Calculated properties

CuInSe₂ (copper indium diselenide) [P4̄m2], external pressure of 1.5 GPa by PET-MAD-S 1.6 (machine-learned potential) → min. optical phonon freq. at Γ (imag. as negative) 49.82 cm-1
orthorhombic tridymite (silica) [C222₁], +0.75% uniaxial strain parallel to [100] by PBE → atomic volume 15.8 Å^3/atom [experimental value: unstrained SiO2 (C2221): volume 15.08 Å³/atom (diffraction)]
W₂MoS₄Se₂ [Cm] by LDA → computed minimum vertical band gap 1.521 eV
ordered Si₂.₅Ge₀.₅C₂ [R3m] by PBEsol → formation energy -0.02 eV/atom
Hf₃Co₂Si₃ [Cmcm] by PBE → calculated density 10.08 g/cc, average distance from each atom to its closest neighbor 2.448 angstrom, lattice parameter a 3.824 angstrom, lattice parameter b 9.943 angstrom, cell parameter along the c axis 12.79 angstrom, mean distance between the cobalt site and the 4 closest atoms 2.318 angstrom
LiPb [P4/mmm] by PBEsol → DOS near EF (about ±0.2 eV) 0.345 states/eV per atom, ⟨vF⟩ 13.36 10⁵ m/s, arithmetic mean of the Voigt and Reuss shear moduli 14.73 GPa, aggregate Young's modulus Y (VRH) 38.93 GPa, elastic stiffness coefficient c44 17.32 GPa, ν_VRH 0.321
Pt4HfSi3 [Pm] by WC → DOS near EF (about ±0.2 eV) 0.367 states/eV per atom
ordered Cd₀.₅Zn₀.₅S₀.₇₅Se₀.₂₅ [P3m1], -3% isotropic strain within the (0001) plane by PET-OMAD-S (machine-learned potential) → atomic volume 21.9 Å^3/atom
Hf₃TiCN₃ [I4mm] by PBEsol → DOS near EF (about ±0.2 eV) 0.291 states/eV per atom
Zr2V2WRe [C2/m] by PET-OMAD-S (machine-learned potential) → formation energy -0.21 eV/atom
WSSe, sheet, -0.75% uniaxial strain along a shortest lattice vector by HSE06 (remark: doubtful: the step to a band edge, which was taken from another method's bands, may not hold here) → valence band maximum below the vacuum level 5.47 eV
MgSnGe₂O₄ [I4mm] by r2SCAN+rVV10 (remark: doubtful: it includes the strain energy of another functional's geometry) → formation energy -1.61 eV/atom
Li₃Te₄TaO₁₂ [P1], -1.5% isotropic strain within the (001) plane by SevenNet-0 (machine-learned potential) → strain energy 0.756 meV atom⁻¹, ⟨σ∥⟩ (tension positive) -0.569 GPa
AgInPCl [P3m1] by HSE06@PBE → computed energy band gap 1.55 eV
Ba₂ZrPbO₆ [P4/mmm] by r2SCAN → computed minimum vertical band gap 0.906 eV
BiSbSe₃, two-dimensional (2D) nanosheet, uniaxial strain of -1% parallel to the shortest primitive vector by LDA (remark: doubtful) → valence band maximum below the vacuum level 5.90 eV
Li8TiO6 [P63cm], on the lattice of Li8SiO6 by PBE → computed energy band gap 4.32 eV
GaN (gallium nitride), two-dimensional (2D) nanosheet by HSE06 → E_vac − E_CBM 2.51 eV
ZnCo₂S₄ [Fd3̄m], -1.2% isotropic strain within the (110) plane by PBEsol (remark: doubtful) → hole effective mass (harmonic mean over directions) 1.940 mₑ
YInN₂ [P4̄m2] by PBE0@PBE → computed energy band gap 2.16 eV
SnSSe, two-dimensional (2D) nanosheet, uniaxial strain of -2.4% parallel to the shortest primitive vector by PBEsol → hole effective mass (harmonic mean over directions) 0.308 mₑ, strain energy 5.089 meV atom⁻¹, 2D uniaxial stress σ (positive in tension) -1.716 N/m
ordered Si₀.₅Ge₀.₅ [Pmma], +0.5% isotropic strain within the (001) plane by Tersoff (force field) → strain energy 0.497 meV atom⁻¹, ⟨σ∥⟩ (tension positive) 0.746 GPa
Co₂PF [R3m] by rev-vdW-DF2 → largest local magnetic moment (spin contribution) 1.801 μB
marcasite-type ruthenium diantimonide by r2SCAN → min. optical phonon freq. at Γ (imag. as negative) 93.45 cm-1